Simulation summary

Formula	Space group	System	Functional	Remark	Result	measured
tetragonal Nb4Ir4Ga2BiSb	I-4	-	LDA	-	computed band gap 0.33 eV	-
rhombohedral Ba2Mg3Ag	R-3m	neutral point defect v_Mg, 24-atom cell, from the pure elements	HSE	doubtful: it includes the strain energy of another functional's geometry	formation energy 0.76 eV	-
tetragonal RhNi	I4_1/amd	neutral point defect v_Rh, 36-atom cell, Rh-rich	r²SCAN+SOC	doubtful: it includes the strain energy of another functional's geometry	formation energy 1.85 eV	-
monoclinic lithium hexatitanate	C2/m	point defect Sn_Ti (site 2 of 3), 1 in 12	r²SCAN0	-	computed widest gap near the Fermi level 5.573 eV; computed gap between filled and empty levels 5.573 eV	undoped Li2Ti6O13 (C2/m): band gap 3.52 eV (powder)
cubic VCr3Pt12	Im-3m	-	SevenNet-l3i5 (machine-learned potential)	-	bulk modulus 225 GPa	-
monoclinic W3Mo2S6Se4	Cm	sheet, 2 layers	rVV10	-	electron affinity 4.12 eV	-
Ta4CrFe3	P4/mmm	neutral C interstitial, 32-atom cell	r²SCAN	-	density of states within about 0.4 eV of the Fermi level 0.671 states/eV per atom; spin polarisation near the Fermi level 16.31 %; net spin moment of the cell 14.6 μB; largest spin moment on one atom 1.847 μB	-
tetragonal Mg2TaPd9	P4/mmm	neutral point defect v_Pd (site 3 of 4), 24-atom cell, from the pure elements	r²SCAN	-	formation energy 1.56 eV	-
tetragonal BaGa3Al(100) surface	I4mm	11.4 Å film	HSE	doubtful	density of states within about 0.2 eV of the Fermi level 0.403 states/eV per atom	-
Mn2Co4Ga2C	I4/mmm	(101) surface, 4.2 Å film	HSE	doubtful	work function 4.46 eV	-
trigonal RbSnInCl6	P312	-	HSE	-	volume 34.7 Å³/atom	-
monoclinic Sc2PtSn(010) surface	P2_1/m	6.6 Å film	HSE	doubtful: it includes the strain energy of another functional's geometry	surface energy 1.42 J/m2	-
orthorhombic Si3Ge2C	Cmc2_1	-	LDA	-	formation energy 0.07 eV/atom	-
orthorhombic Co3Si(110) surface	Cmcm	14.2 Å film	N12	-	density of states within about 0.2 eV of the Fermi level 0.848 states/eV per atom; spin polarisation near the Fermi level -39.48 %; largest spin moment on one atom 1.489 μB	-
FeCo5Ni2	I4/mmm	(100) surface, 5.2 Å film	HSE	-	magnetic moment 1.86 μB/atom	-
MgZrNi	P-62m	-	HSE	-	computed band gap 0.00 eV	-
orthorhombic Sc2InGaN4	Pmmm	point defect C_N (next to 2 Ga and 4 Sc), 1 in 16	rMS-RPBEl	doubtful: it includes the strain energy of another functional's geometry	substitution energy 3.46 eV	-
orthorhombic Ba2Sr3Pd(010) surface	Immm	11.9 Å film	r²SCAN	-	surface energy 0.38 J/m2	-
L12 MnPd3(111) surface	-	8.9 Å film	r²SCAN	doubtful: it includes the strain energy of another functional's geometry	surface energy 1.47 J/m2	-
orthorhombic HfPdAu2	Pmmn	-	PET-OMat-S (machine-learned potential)	-	shear modulus (Hill average) 44.22 GPa; Young's modulus (Hill average) 120.8 GPa; Poisson's ratio (Hill average) 0.365; longitudinal speed of sound in a polycrystal 3.606 km/s; transverse speed of sound in a polycrystal 1.661 km/s; elastic Debye temperature 214.2 K	-
cubic PdNiSb(110) surface	F-43m	10.4 Å film	r²SCAN	-	mean distance to the nearest neighbour 2.527 Å; distance between the film's outermost nuclei 8.293 Å; shortest distance between two atoms 2.520 Å	-
orthorhombic silicon monosulfide	Cmc2_1	sheet, 2 layers	LDA	-	ionization potential 5.01 eV	-
rhombohedral calcium hexafluoroplatinate	R-3	point defect Lu_Ca, 1 in 4	HSE	-	computed widest gap near the Fermi level 3.119 eV; computed gap between filled and empty levels 0.000 eV; net spin moment of the cell 1 μB; largest spin moment on one atom 0.248 μB	-
orthorhombic La2NiS(001) surface	Cmcm	6.2 Å film	HISS	-	computed band gap 0.00 eV	-